Computed values

Within r²SCAN, AlLa2Si3Zn4 (space group P-4m2, #115) (remark: metallic, and in good metals electrons carry most of the heat) is found to have a bulk modulus divided by modulus of rigidity of 1.82, a compressional wave velocity of 5.07 km s⁻¹, a transverse wave speed cT of 2.86 km s⁻¹, an average sound velocity of 3.18 km s⁻¹, a Debye temperature θD of 355 K and a glass limit of κ_lat of 0.85 W/(m·K).

Within r²SCAN+U, HfO7Si2V (space group C2, #5) is found to have a bulk modulus divided by modulus of rigidity of 2.10, a compressional wave velocity of 7.19 km s⁻¹, a transverse wave speed cT of 3.88 km s⁻¹, an average sound velocity of 4.33 km s⁻¹, a Debye temperature θD of 569 K and a glass limit of κ_lat of 1.6 W/(m·K).

Within r²SCAN+rVV10, TaS2 (tantalum(IV) sulfide) (space group R-3m, #166) (remark: metallic, and in good metals electrons carry most of the heat) is found to have a bulk modulus divided by modulus of rigidity of 1.75, a compressional wave velocity of 3.54 km s⁻¹, a transverse wave speed cT of 2.02 km s⁻¹, an average sound velocity of 2.24 km s⁻¹, a Debye temperature θD of 246 K and a glass limit of κ_lat of 0.57 W/(m·K). As measured, TaS2 (2H, CDW state, P63/mmc) has a Debye temperature of 249 K (single crystal, calorimetric, low-temperature specific heat).

B2Co2Sm (space group I4/mmm, #139) was studied in r²SCAN (remark: metallic, and in good metals electrons carry most of the heat), where its bulk modulus divided by modulus of rigidity equals 1.47, its compressional wave velocity equals 6.12 km s⁻¹, its transverse wave speed cT equals 3.66 km s⁻¹, its average sound velocity equals 4.05 km s⁻¹, its Debye temperature θD equals 523 K and its glass limit of κ_lat equals 1.4 W/(m·K).

Within r²SCAN+rVV10, Ag2Bi2CaSr (space group P3m1, #156) is found to have a bulk modulus divided by modulus of rigidity of 1.73, a compressional wave velocity of 3.28 km s⁻¹, a transverse wave speed cT of 1.88 km s⁻¹, an average sound velocity of 2.08 km s⁻¹, a Debye temperature θD of 206 K and a glass limit of κ_lat of 0.43 W/(m·K).

Within r²SCAN, Au2BaO4 (space group I41/a, #88) is found to have a bulk modulus divided by modulus of rigidity of 3.06, a compressional wave velocity of 4.03 km s⁻¹, a transverse wave speed cT of 1.92 km s⁻¹, an average sound velocity of 2.16 km s⁻¹, a Debye temperature θD of 259 K and a glass limit of κ_lat of 0.71 W/(m·K).

Within r²SCAN, CuGdO3 (space group R-3c, #167) is found to have a bulk modulus divided by modulus of rigidity of 2.43, a compressional wave velocity of 5.93 km s⁻¹, a transverse wave speed cT of 3.06 km s⁻¹, an average sound velocity of 3.42 km s⁻¹, a Debye temperature θD of 461 K and a glass limit of κ_lat of 1.4 W/(m·K).

ScSn3 (space group Cmcm, #63) was studied in r²SCAN (remark: metallic, and in good metals electrons carry most of the heat), where its bulk modulus divided by modulus of rigidity equals 1.78, its compressional wave velocity equals 4.11 km s⁻¹, its transverse wave speed cT equals 2.33 km s⁻¹, its average sound velocity equals 2.59 km s⁻¹, its Debye temperature θD equals 265 K and its glass limit of κ_lat equals 0.58 W/(m·K).

IrPS (space group Pca21, #29) was studied in r²SCAN, where its bulk modulus divided by modulus of rigidity equals 1.47, its compressional wave velocity equals 6.43 km s⁻¹, its transverse wave speed cT equals 3.84 km s⁻¹, its average sound velocity equals 4.25 km s⁻¹, its Debye temperature θD equals 511 K and its glass limit of κ_lat equals 1.3 W/(m·K).

Within r²SCAN, CaTi2IrO8 (space group Cmmm) is found to have a bulk modulus divided by modulus of rigidity of 4.04, a compressional wave velocity of 6.79 km s⁻¹, a transverse wave speed cT of 2.93 km s⁻¹, an average sound velocity of 3.31 km s⁻¹, a Debye temperature θD of 438 K and a glass limit of κ_lat of 1.4 W/(m·K).

Within r²SCAN, MnPd4Au (space group Cmmm) (remark: metallic, and in good metals electrons carry most of the heat) is found to have a bulk modulus divided by modulus of rigidity of 3.06, a compressional wave velocity of 4.39 km s⁻¹, a transverse wave speed cT of 2.10 km s⁻¹, an average sound velocity of 2.36 km s⁻¹, a Debye temperature θD of 283 K and a glass limit of κ_lat of 0.77 W/(m·K).

Within r²SCAN+U, FeMgO6Sr2 (space group Fm-3m, #225) (remark: metallic, and in good metals electrons carry most of the heat) is found to have a bulk modulus divided by modulus of rigidity of 1.65, a compressional wave velocity of 7.09 km s⁻¹, a transverse wave speed cT of 4.11 km s⁻¹, an average sound velocity of 4.56 km s⁻¹, a Debye temperature θD of 600 K and a glass limit of κ_lat of 1.7 W/(m·K).

AgBa2In2 (space group C2/m, #12) was studied in r²SCAN (remark: metallic, and in good metals electrons carry most of the heat), where its bulk modulus divided by modulus of rigidity equals 2.05, its compressional wave velocity equals 2.86 km s⁻¹, its transverse wave speed cT equals 1.56 km s⁻¹, its average sound velocity equals 1.74 km s⁻¹, its Debye temperature θD equals 162 K and its glass limit of κ_lat equals 0.32 W/(m·K).

La4MgSi3O13 (space group P63) was studied in r²SCAN, where its bulk modulus divided by modulus of rigidity equals 2.36, its compressional wave velocity equals 6.14 km s⁻¹, its transverse wave speed cT equals 3.20 km s⁻¹, its average sound velocity equals 3.58 km s⁻¹, its Debye temperature θD equals 451 K and its glass limit of κ_lat equals 1.3 W/(m·K).

brownmillerite-type GaMnO5Sr2 was studied in r²SCAN+U, where its bulk modulus divided by modulus of rigidity equals 2.03, its compressional wave velocity equals 6.31 km s⁻¹, its transverse wave speed cT equals 3.44 km s⁻¹, its average sound velocity equals 3.83 km s⁻¹, its Debye temperature θD equals 481 K and its glass limit of κ_lat equals 1.3 W/(m·K).

Within r²SCAN, Y2AgAu (space group P4/mmm) (remark: metallic, and in good metals electrons carry most of the heat) is found to have a bulk modulus divided by modulus of rigidity of 2.56, a compressional wave velocity of 3.84 km s⁻¹, a transverse wave speed cT of 1.95 km s⁻¹, an average sound velocity of 2.18 km s⁻¹, a Debye temperature θD of 227 K and a glass limit of κ_lat of 0.53 W/(m·K).